| Compound | Space group | Case | observed | Functional | Remark | Theoretical direct band gap [eV] |
|---|---|---|---|---|---|---|
| NaLaAl2As2 | Pm, #6 | - | - | HSE06@PBE | doubtful: the step to a band edge, which was taken from another method's bands, may not hold here | 0.560 |
| Sc2Ge2Se2S3 | P3m1, #156 | - | - | r2SCAN+rVV10 | - | 1.014 |
| Sr2AlTaO6 | P4/mmm, #123 | lattice parameters set to Ba2AlTaO6 values | - | HSE06@PBE | - | 3.668 |
| PbSi5N8 | Pm | - | - | GFN1-xTB (tight binding) | - | 2.154 |
| CaF2 | Fm-3m | -2% biaxial strain in the (001) plane | unstrained CaF2 (Fm-3m): smallest direct gap 12.1 eV (far-UV reflectance) | PBE+D3(BJ) | - | 7.610 |
| ZrSSe | - | freestanding sheet, lattice parameters set to SnSSe values | - | r2SCAN+rVV10 | - | 1.013 |
| ordered PbHf0.5Ti0.5O3 | Pmm2, #25 | - | - | HSE06 | - | 3.666 |
| Sr2BN2Br | R-3m, #166 | under biaxial strain of -1% in the (0001) plane | - | PBEsol | - | 2.978 |
| ScCu2InO4 | C2/m, #12 | under biaxial strain of -2.25% in the (001) plane | - | B3LYP+D3(BJ)-ATM | - | 3.309 |
| Ba2ScNbO6 | Pmm2, #25 | under biaxial strain of +2.4% in the (010) plane | - | r²SCAN | - | 1.971 |
| Cu2CdSnTe4 | I-42m, #121 | under biaxial strain of +2.4% in the (001) plane | - | HSE06 | - | 0.586 |
| Ba2ZrTiO6 | P4mm | -2% biaxial strain in the (110) plane | - | HSEsol | - | 4.027 |
| LiCuCl2 | Pmn21, #31 | - | - | PBE | - | 1.707 |
| KLaMg2O4 | P4/mmm, #123 | under biaxial strain of +3% in the (001) plane | - | PBEsol | - | 1.209 |
| RbAu3PI | P3m1, #156 | under +1.5% shear between [11-20] and [0001] | - | HSE06 | - | 1.065 |
| ordered W0.5Mo0.5SeTe | P3m1, #156 | under +2.25% shear between [11-20] and [0001] | - | PBE+D3(BJ) | - | 1.192 |
| Ba3SrNb2O9 | P63/mmc, #194 | P = 6 GPa | - | HSE06@PBE | - | 5.224 |
| benitoite-type BaTiSi3O9 | - | under biaxial strain of -1% in the (10-10) plane | - | r2SCANh | - | 4.743 |
| ordered Mg0.5Zn0.5GeO3 | R3, #146 | lattice parameters set to MgZnSn2O6 values | - | HSE06 | - | 3.481 |
| Ca3Al2N4 | C2/c, #15 | - | - | HSE06@PBE | - | 3.996 |
| ordered Ge0.625Si0.375 | P3m1, #156 | - | - | r²SCAN | - | 0.595 |
| InGaN2 | P3m1 | - | In0.5Ga0.5N (alloy, wurtzite, P63mc): band gap 1.75 eV (film, 295 K, optical absorption) | r²SCAN | - | 0.540 |
| InGa2P3 | Cm | +1.5% uniaxial strain along [100] | - | r²SCAN | - | 1.491 |
| ordered Hf0.5Zr0.5Br2Cl2 | P2, #3 | -1.5% axial strain in the [100] direction | - | PBE+D3(BJ) | - | 2.962 |